Simulation summary

[r2SCAN meta-GGA] NbPt6Zn (P4/mmm): mean atomic volume = 15.2 Å3/atom
[DFT (PBEsol)] Tl2MnSnTe4 (I-42m): mean atomic volume = 30.1 Å3/atom [measured: volume 31.72 Å³/atom (175 K, diffraction)]
[DFT (PBEsol)] Hg3SnTe3S (Cm): mean atomic volume = 26.4 Å3/atom
[PET-OMAD-S (machine-learned potential)] Pt4AgPdGe2 (Cm): mean atomic volume = 15.2 Å3/atom